orthorhombic ordered Ga0.75Al0.25As0.5Sb0.5 (space group Cmm2, no. 35), neutral aluminum-on-arsenic antisite defect, supercell size: 32 atoms by TASK -> theoretical largest eigenvalue gap in the neighborhood of the Fermi level 0.349 eV, theoretical energy gap between occupied and unoccupied states 0.000 eV
Ga2Al3N5 (space group Imm2) by DFT (PBEsol) -> theoretical largest eigenvalue gap in the neighborhood of the Fermi level 2.990 eV, theoretical energy gap between occupied and unoccupied states 2.990 eV; vs measured: Ga2Al3N5 (alloy, P63mc): band gap 5.0 eV (film, 10 K, band-edge photoluminescence peak)
Fe-langasite Ba3Fe3Si2TaO14, neutral oxygen vacancy (site 1 of 3), supercell size: 46 atoms by DD-r²SCANH (remark: not the ground state) -> theoretical largest eigenvalue gap in the neighborhood of the Fermi level 2.874 eV, theoretical energy gap between occupied and unoccupied states 2.874 eV, total magnetic moment per cell 30 μ_B, largest atomic spin magnetic moment 4.064 μ_B
monoclinic ordered GeS0.25Se0.75 (space group P2_1, no. 4), silver substitutional on germanium (site 4 of 4), 1 in every 16 substituted by r²SCAN+rVV10 -> theoretical largest eigenvalue gap in the neighborhood of the Fermi level 1.001 eV, theoretical energy gap between occupied and unoccupied states 0.000 eV; vs measured: GeS0.25Se0.75 (alloy, Pnma): band gap 1.27 eV (nanostructure, diffuse reflectance)
monoclinic H6AlO4I (space group C2/c, no. 15) by r²SCAN+D3(BJ) -> theoretical largest eigenvalue gap in the neighborhood of the Fermi level 4.963 eV, theoretical energy gap between occupied and unoccupied states 4.963 eV
hexagonal ZnTe (space group P6_422, no. 181), tungsten substitutional on zinc, 1 in every 12 substituted by HSE06 hybrid DFT -> theoretical largest eigenvalue gap in the neighborhood of the Fermi level 0.591 eV, theoretical energy gap between occupied and unoccupied states 0.591 eV, total magnetic moment per cell 4 μ_B, largest atomic spin magnetic moment 2.780 μ_B; vs measured: undoped ZnTe (cubic, F-43m): band gap 2.2 eV (298 K)
monoclinic ordered GeSb2Se0.5Te3.5 (space group Pm, no. 6), mercury substitutional on antimony (site 3 of 4), 1 in every 8 substituted by HSE06 hybrid DFT -> theoretical largest eigenvalue gap in the neighborhood of the Fermi level 0.420 eV, theoretical energy gap between occupied and unoccupied states 0.000 eV
triclinic Sn3Ge3STe5 (space group P1, no. 1) by r2SCAN meta-GGA -> theoretical largest eigenvalue gap in the neighborhood of the Fermi level 0.265 eV, theoretical energy gap between occupied and unoccupied states 0.265 eV